{"formula": "ordered Cd₀.₅Zn₀.₅Te", "sg": "P-4m2", "xc": "PBEsol", "average volume per atom [Å³/atom]": 31}
{"formula": "IrPdNi₄Ge₄Si₂", "sg": "I4mm", "case": "+0.8% biaxial strain in the (100) plane", "xc": "HSE06", "average volume per atom [Å³/atom]": 14}
{"formula": "Ca₂Fe₂N₃", "sg": "C2/m", "case": "-2.4% uniaxial strain along [010]", "xc": "PET-OMat-S (machine-learned potential)", "average volume per atom [Å³/atom]": 13}
{"formula": "Sc₄MoIr₃", "sg": "I4/mmm", "xc": "MS1", "remark": "doubtful", "average volume per atom [Å³/atom]": 17}
{"formula": "C₄₆H₂₆Br₆N₈O₁₂", "sg": "P-1", "xc": "SevenNet-l3i5+D3(BJ) (machine-learned potential)", "average volume per atom [Å³/atom]": 11}
{"formula": "Pt₂Ge₃Se₅", "sg": "R-3m", "case": "at 12 GPa", "xc": "MACE-MPA-0 (machine-learned potential)", "average volume per atom [Å³/atom]": 19}
{"formula": "HfMnCoPt", "sg": "Pmmm", "xc": "BLYP", "average volume per atom [Å³/atom]": 16}
{"formula": "C₁₀H₁₀Cl₂HgN₆O₂", "sg": "P-1", "case": "at 1.5 GPa", "xc": "rVV10", "average volume per atom [Å³/atom]": 10, "measured": "C10H10Cl2HgN6O2 (P-1) at ambient pressure: volume = 11.54 Å³/atom (298 K, diffraction)"}
{"formula": "Nb₄ReMo", "sg": "Cmmm", "case": "at 4.5 GPa", "xc": "r²SCAN", "average volume per atom [Å³/atom]": 17}
{"formula": "Y₃Ge₇", "sg": "Cmmm", "xc": "PBEsol", "average volume per atom [Å³/atom]": 20}
{"formula": "PbHg2SSe2", "sg": "P3m1", "xc": "PBEsol", "average volume per atom [Å³/atom]": 24}
{"formula": "TaMn₂Ga", "sg": "Fm-3m", "xc": "PBEsol", "average volume per atom [Å³/atom]": 13}